First-principles data

Formula  Symmetry  Case  Theory  Remark  Result  experiment
trigonal yttrium oxide sulfide  -  -  r²SCAN  -  calculated E$_{gap}$ 3.42 eV  band gap = 4.8 eV
(CO$_{2}$)(TeF$_{6}$)$_{2}$  C2/m, No. 12  (11$\bar{1}$) facet  r²SCAN+rVV10  -  surface energy 0.11 J/m^2  -
perovskite-type YRh$_{3}$B  -  -  r²SCAN  -  theoretical density 9.32 g/cc; ΔE vs. competing phases -52 meV atom⁻¹; atomisation energy per atom 6.15 eV atom⁻¹; density of states at the Fermi energy 0.60 per eV per atom  -
antiperovskite Ti$_{3}$AlC  -  -  r²SCAN  -  formation energy per atom -0.67 eV atom⁻¹  -
Co3IrPd4  P-3m1  -  r²SCAN  -  theoretical density 12.21 g/cc; atomisation energy per atom 4.69 eV atom⁻¹; density of states at the Fermi energy 0.717 per eV per atom  -
Dy$_{4}$O$_{5}$S  P$\bar{3}$m1, No. 164  -  G0W0 from r²SCAN, before the exciton  4f levels left out  calculated E$_{g}$ (G0W0, no excitonic correction) 5.05 eV  -
Gd$_{16}$Si$_{7}$O$_{36}$(AsO$_{4}$)  P1, No. 1  -  r²SCAN  -  Young's modulus of elasticity 151 GPa  -
Ti2VW  Fm-3m  (110) surface  r²SCAN+rVV10  -  E$_{vac}$ − E$_{F}$ 4.37 eV  -
gallium(II) telluride  R$\bar{3}$m, No. 166  -  r²SCAN+rVV10  -  modulus of rigidity 17 GPa; Young's modulus of elasticity 43 GPa  -
Zr$_{4}$GaC$_{3}$  P6$_{3}$/mmc, No. 194  -  r²SCAN  -  theoretical density 6.48 g/cc; ΔE vs. competing phases -3 meV atom⁻¹; atomisation energy per atom 7.00 eV atom⁻¹; density of states at the Fermi energy 0.18 per eV per atom  -
ZrIrAs  P6$_{3}$mc, No. 186  -  r²SCAN  -  formation energy per atom -1.01 eV atom⁻¹  -
lithium niobite  P6$_{3}$/mmc, No. 194  (0001) facet  r²SCAN  may be polar  surface energy 2.28 J/m^2  -
ZrNiB$_{2}$  Cmcm, No. 63  -  r²SCAN  -  theoretical density 6.91 g/cc; ΔE vs. competing phases 44 meV atom⁻¹; atomisation energy per atom 6.47 eV atom⁻¹; density of states at the Fermi energy 0.29 per eV per atom  -
Pb$_{26}$BeS$_{27}$  I4/mmm, No. 139  -  r²SCAN+rVV10  -  net magnetic moment μ 0.00 μB/atom  -
CdAl2SiAs4  P-42m  -  r²SCAN+rVV10  -  net magnetic moment μ 0.00 μB/atom  -
CuZr$_{2}$N$_{2}$S$_{2}$  R3m, No. 160  -  r²SCAN  -  calculated E$_{gap}$ 0.00 eV  -
Rh2SnSb2  P63/mmc  -  r²SCAN+rVV10  -  B$_{0}$ 131 GPa  -
tetragonal Au1 Cs2 N3(112) surface  P4/mbm  -  r²SCAN+rVV10  -  surface energy 0.26 J/m^2  -
GaAl7N8  Cm  -  r²SCAN  -  B$_{0}$ 209 GPa  -
AlZr$_{3}$GeSiSe$_{3}$  Pm, No. 6  -  r²SCAN  -  net magnetic moment μ 0.00 μB/atom  -
Cu$_{3}$B$_{2}$O$_{6}$  P$\bar{1}$, No. 2  -  r²SCAN+U+rVV10  -  formation energy per atom -1.61 eV atom⁻¹  -
NaCu$_{4}$Cd$_{7}$  P4/mbm, No. 127  (201) facet  PBEsol  -  surface energy 0.72 J/m^2  -
PdPbBi  P2$_{1}$3, No. 198  -  r²SCAN  -  volume 26.0 Å^3/atom  -
full-Heusler Fe$_{2}$ZrSi  -  -  r²SCAN  -  modulus of rigidity 126 GPa; Young's modulus of elasticity 318 GPa  -